{"compound": "face-centered cubic Al", "system": "at 5 GPa", "method": "EAM (force field)", "volume [Å³/atom]": 15.7, "experiment": "Al (Fm-3m) at ambient pressure: volume 16.60 Å³/atom (diffraction)"}
{"compound": "wurtzite CdTe", "space_group": "P63mc", "method": "DFT (LDA)", "volume [Å³/atom]": 33.6, "experiment": "CdTe (F-43m): volume 34.01 Å³/atom (diffraction)"}
{"compound": "wurtzite MgSe", "space_group": "P63mc", "system": "-2% biaxial strain in the (0001) plane", "method": "DFT-PBE", "volume [Å³/atom]": 26.9}
{"compound": "zinc-blende SiGe", "space_group": "F-43m", "system": "+1% biaxial strain in the (001) plane", "method": "PET-OMat-S (machine-learned potential)", "volume [Å³/atom]": 22.2}
{"compound": "NaZnSb", "space_group": "P4/nmm", "method": "DFT (LDA)", "volume [Å³/atom]": 22.6, "experiment": "volume 24.61 Å³/atom (diffraction)"}
{"compound": "rock-salt LaSb", "space_group": "Fm-3m", "method": "DFT-PBEsol", "volume [Å³/atom]": 33.6, "experiment": "volume 34.35 Å³/atom (diffraction)"}
{"compound": "ZnSiN2", "space_group": "R3m", "system": "+3% biaxial strain in the (11-20) plane", "method": "DFT-PBE", "volume [Å³/atom]": 11.3}
{"compound": "antifluorite Na2Se", "method": "RPBE", "volume [Å³/atom]": 28.5, "experiment": "volume 26.31 Å³/atom (diffraction)"}
{"compound": "Pt3Ni2", "space_group": "P-3m1", "method": "vdW-DF2", "volume [Å³/atom]": 16.5}
{"compound": "WSi2Ru", "space_group": "Fm-3m", "method": "DFT-PBEsol", "volume [Å³/atom]": 13.1}
{"compound": "ordered In0.5Al0.5N", "space_group": "R-3m", "method": "DFT (LDA)", "volume [Å³/atom]": 10.3}
{"compound": "C", "space_group": "R-3m", "method": "optB88-vdW", "volume [Å³/atom]": 9.0, "experiment": "C (Fd-3m): volume 5.67 Å³/atom (diffraction)"}